Simulation summary

We ran DFT-LDA on OsIrS4 [P2/m, No. 10] (at 1.5 GPa) and found that its volume is 16.1 Å³/atom.
When PdAg2Sn [Fm-3m, No. 225] (on the lattice of PdNi2Sn) is calculated with DFT (PBEsol), the density of states within about 0.2 eV of the Fermi level is 0.262 states/eV per atom and the mean Fermi velocity is 12.25 10⁵ m/s.
We ran LDA (VWN) on TaMo [Pm-3m, No. 221] (+5.4% shear strain between [001] and [110]) and found that its computed band gap is 0.00 eV.
When ordered PbHf0.5Ti0.5O3 [Pmm2, No. 25] is calculated with DFT (PBE), the lattice constant a is 4.054 Å, the lattice constant b is 8.012 Å, the lattice constant c is 4.288 Å, the density is 8.786 g/cm³ and the mean distance to the nearest neighbour is 2.054 Å.
We ran HSEsol on a two-dimensional (2D) nanosheet of tin(IV) oxide and found that its computed band gap is 4.47 eV.
When InAl5N6 [R32, No. 155] is calculated with DFT-LDA, the computed smallest direct gap is 2.686 eV.
We ran PET-OMat-S (machine-learned potential) on CoGe2TeO6 [Fm-3m] (remark: without LO-TO splitting) and found that its highest zone-center phonon frequency is 744 cm-1.
When W2MoO9 [Cmmm, No. 65] is calculated with HSE06@PBE, the computed smallest direct gap is 2.564 eV.
We ran rSCAN on Sr3WO6 [R-3] (remark: doubtful) and found that its hole mass (harmonic mean over directions) is 3.712 m_e.
We ran r2SCAN meta-GGA on delta1-molybdenum mononitride (+2.4% biaxial strain in the (0001) plane) and found that its volume is 10.4 Å³/atom. In the lab, unstrained MoN (P63mc) shows a volume of 10.01 Å³/atom (diffraction).
When cubic caesium lead bromide [Pm-3m, No. 221] (+3% biaxial strain in the (111) plane) is calculated with WC, the computed smallest direct gap is 1.349 eV.
We ran DFT-LDA on TiZr3O8 [Pmm2] and found that its formation energy is -3.72 eV/atom.